Simulation summary

compound	space group	theory	remark	ΔEf [eV/atom]	experiment
Fe₄Co₅	No. 139	PBEsol	-	0.01	-
Ag3Sn	I4/mmm	LDA	doubtful: it includes the strain energy of another functional's geometry	0.03	Ag3Sn (Pmmn): formation enthalpy -18.8 kJ/mol (extrapolated from measurements at 327 to 427 K, at 298 K, by electromotive force measurements)